{"formula": "IrAg7", "sg": "Fm-3m", "case": "+3% biaxial strain in the (001) plane", "xc": "HSE06", "density of states N(E) averaged over approximately EF ± 0.2 eV [states/eV per atom]": 0.309, "elastic strain energy [meV atom⁻¹]": 6.585, "half-trace of the in-plane stress tensor (compression negative) [GPa]": 1.806}
{"formula": "C15b Ni5Zr", "xc": "LDA", "heat of formation [eV atom⁻¹]": -0.36, "measured": "formation enthalpy -210 kJ/mol, or -0.362 eV per atom"}
{"formula": "tetragonal MoTa2", "sg": "No. 129", "xc": "PET-OMat-S (machine-learned potential)", "bulk modulus K [GPa]": 207}
{"formula": "hexagonal In3Ir2Mg3Ru", "sg": "No. 189", "xc": "HSE06", "mean atomic volume [Å3/atom]": 17.5}